Computed values

| Formula | Space group | Case | Method | Average volume per atom [Å^3/atom] | measured |
|---|---|---|---|---|---|
| scandium aluminate | C2/m, monoclinic | -1.5% [100] uniaxial strain | rigid-ion Morse (force field) | 11 | unstrained ScAlO3 (Pnma): volume 9.30 Å³/atom (diffraction) |
| SnSi4Ge5 | Cm, monoclinic | +2.4% (010) biaxial strain | GFN1-xTB (tight binding) | 25 | - |
| simple cubic bismuth | Pm-3m, cubic | - | r2SCAN meta-GGA | 34 | Bi (R-3m): volume 35.07 Å³/atom (78 K, diffraction) |
| MgZn3S4 | P3m1 | - | DFT (PBEsol) | 20 | - |